Computed values

In the lab, Li2O (Fm-3m) shows a bulk modulus of 75 GPa (antifluorite (alpha), powder XRD under pressure).
Task: estimate the r2SCAN0 result for antifluorite lithium oxide.
Answer: bulk modulus K 93 GPa

Experiment gives Bi2Te3 (R-3m) a bulk modulus of 32.5 GPa (alpha, rhombohedral tetradymite).
Q: What does rev-vdW-DF2, Reuss's bound, as under hydrostatic pressure give for rhombohedral bismuth telluride (R-3m)?
A: The bulk modulus K is 27 GPa.